Calculated properties

Within r2SCAN, bismuth oxytelluride (Bi$_{2}$O$_{2}$Te) (I4/mmm) (ε_[110] = +0.5%, uniaxial) is found to have a calculated band gap of 0.15 eV. Within PET-OMAD-S (machine-learned potential), Al$_{3}$Cu$_{3}$Ir$_{2}$ (P3m1) is found to have a lowest Γ-point phonon frequency excluding acoustic modes (imaginary reported as negative) of 24.90 cm⁻¹. Experimentally, CuAlO2 (R-3m) has a volume of 10.04 Å³/atom (diffraction). delafossite CuAlO2 (R-3m) was studied in r2SCAN, where its V/N equals 9.9 Å³ per atom. Within TASK, LiAgIn2Se4 (I-4) (-1% biaxial strain in the (100) plane) is found to have a calculated band gap of 2.04 eV.